Simulation summary

[LDA] In2GaAlSe6 (space group Cm): mh* (harmonic average over directions) = 0.628 m_0
[GGA-PBE] Ir2GaSn (space group P-6m2) (remark: doubtful): electronic density of states near the Fermi level (within about 0.2 eV) = 0.380 states/eV per atom
[MACE-MPA-0 (machine-learned potential)] LiBaLaHf3O9 (space group P3m1) (remark: without LO-TO splitting): top zone-centre optical mode = 829 1/cm
[HSE06@PBE] Sn2ZnO3 (space group C2/m), +1% biaxial strain in the (001) plane: calculated band gap = 1.94 eV
[PET-OMat-S+D3(BJ) (machine-learned potential)] InGa2N3 (space group C222): cell volume per atom = 12.8 Å³/atom
[optB86b-vdW] Ag2CaNI (space group P4/mmm), on the lattice of Na2CaNI: D(EF) = 0.070 states/eV per atom
[GGA-PBEsol] Ta5HfC3Si3 (space group Cm), -3% biaxial strain in the (001) plane: a-axis lattice constant = 19.20 Å, lattice constant b = 3.039 Å, unit cell dimension c = 5.685 Å, mass density = 12.33 g/cm³, average nearest-neighbour interatomic distance = 2.245 Å, distance from silicon to the closest atom in its first coordination shell = 2.370 Å
[PET-OMat-S (machine-learned potential)] CrReCo2P2 (space group Pmn21): lowest zone-centre optic mode frequency (negative when imaginary) = 117.4 1/cm
[GGA-PBE] MgCdCo4O6 (space group Cm) (remark: not the ground state): electronic density of states near the Fermi level (within about 0.4 eV) = 0.392 states/eV per atom, degree of spin polarisation around EF = -88.45 %, maximum spin magnetic moment on a single atom = 2.532 μ_B
[GGA-PBE] rock-salt TiC (space group Fm-3m), on the lattice of TiN: electronic density of states near the Fermi level (within about 0.2 eV) = 0.144 states/eV per atom, Hill shear modulus = 206.5 GPa, Young's modulus (Voigt–Reuss–Hill average) = 508.9 GPa, C11 = 656.5 GPa, C12 = 146.9 GPa, C44 = 179.4 GPa; vs experiment: unstrained TiC (Fm-3m): shear modulus 193.1 GPa, Young's modulus 430 GPa (whisker), C11 524.5 GPa (single crystal, 298 K); unstrained TiC (NaCl structure, Fm-3m): C44 175 GPa; unstrained TiC (cubic, Fm-3m): C12 113 GPa (single crystal, 298 K)
[GGA-PBEsol] PbSn3O4, sheet, +2.4% uniaxial strain along a shortest lattice vector (remark: doubtful): EA = 2.19 eV
[GGA-PBE] niobium pentoxide (space group Pmm2), +4.5% biaxial strain in the (001) plane, other dimensions held: electron effective mass m* = 0.57 m_0; vs experiment: Nb2O5 (α): electron mass 4 m_e (oxygen-deficient, n-type, Seebeck effect)
[GFN1-xTB (tight binding)] boron nitride, 2D sheet, +2.25% biaxial strain in its plane: strain energy = 29.49 meV atom⁻¹, average in-plane stress σ2D (+ tensile, − compressive) = 7.321 N/m
[LDA] CdSiAs2 (space group P3m1), at 3 GPa: a-axis lattice constant = 3.942 Å, unit cell dimension c = 6.731 Å, mass density = 5.321 g/cm³, average nearest-neighbour interatomic distance = 2.363 Å, distance from cadmium to the closest atom in its first coordination shell = 2.493 Å, maximum first-shell bond length around cadmium = 2.562 Å; vs experiment: CdSiAs2 (chalcopyrite, I-42d) at ambient pressure: density 5.12 g/cm³ (298 K, X-ray)
[GGA-PBE] SrAl2SnO6 (space group P4/mmm): electronic density of states near the Fermi level (within about 0.2 eV) = 0.227 states/eV per atom
[PET-MAD-S 1.6 (machine-learned potential)] Ga2NP (space group P-4m2): cell volume per atom = 15.3 Å³/atom
[HSE06@PBE] CaSrZr2O6 (space group P4/mmm), at 3 GPa: calculated band gap = 5.22 eV
[revTPSS] Ti4Nb4Si5Ge3 (space group Pm), -1.5% uniaxial strain along [100]: electronic density of states near the Fermi level (within about 0.4 eV) = 0.534 states/eV per atom
[GGA-PBEsol] Ac2ZnSn (space group Fm-3m), -0.5% biaxial strain in the (001) plane: electronic density of states near the Fermi level (within about 0.2 eV) = 0.874 states/eV per atom, average Fermi velocity = 3.716 10⁵ m/s, strain energy = 0.206 meV atom⁻¹, direction-averaged in-plane stress σip (positive for tension) = -0.216 GPa
[PET-OMAD-S (machine-learned potential)] Cs2AgInBr3Cl3 (space group Cmcm): ΔHf = -1.34 eV per atom
[Tersoff (force field)] GeSi2 (space group P-3m1), +2.4% uniaxial strain along [1-100], other dimensions held: strain energy = 6.296 meV atom⁻¹, uniaxial stress σ (positive in tension) = 3.972 GPa
[GGA-PBEsol] InGaSe2, 2D sheet (remark: doubtful): E_vac − E_VBM = 5.89 eV
[GGA-PBEsol] CoPtNi2 (space group R-3m): a-axis lattice constant = 2.591 Å, unit cell dimension c = 24.54 Å, mass density = 12.97 g/cm³, average nearest-neighbour interatomic distance = 2.468 Å
[LDA] GeGa2Se2Te2 (space group R-3m): cell volume per atom = 23.0 Å³/atom
[GGA-PBE] ZrSnSe4, sheet: work function Φ = 5.73 eV
[GLLB-SC] Y2AlBN4 (space group Cm), at 10 GPa: calculated band gap = 3.69 eV
[optB86b-vdW] lanthanum scandate (space group P3m1): calculated minimum direct energy gap = 3.721 eV; vs experiment: LaScO3 (Pnma): band gap 6.0 eV (onset of optical conductivity)
[PBE0@PBE] InBPAs (space group R3m) (remark: doubtful: the step to a band edge, which was taken from another method's bands, may not hold here): calculated minimum direct energy gap = 1.430 eV
[r²SCAN] Bi3MnWO9 (space group P2_1): maximum spin magnetic moment on a single atom = 3.720 μ_B
[GGA-PBE] Sr2ScNbO6 (space group P4/mmm): mass density = 5.011 g/cm³, average nearest-neighbour interatomic distance = 2.145 Å, a-axis lattice constant = 4.069 Å, unit cell dimension c = 8.187 Å, average Sc-site bond length (6 nearest neighbors) = 2.075 Å
[GGA-PBEsol] HfMoN2 (space group P-6m2) (remark: doubtful): average Mo-site bond length (4 nearest neighbors) = 2.109 Å
[revTPSS] TiTa2NbSi8 (space group Pmm2): calculated band gap = 0.00 eV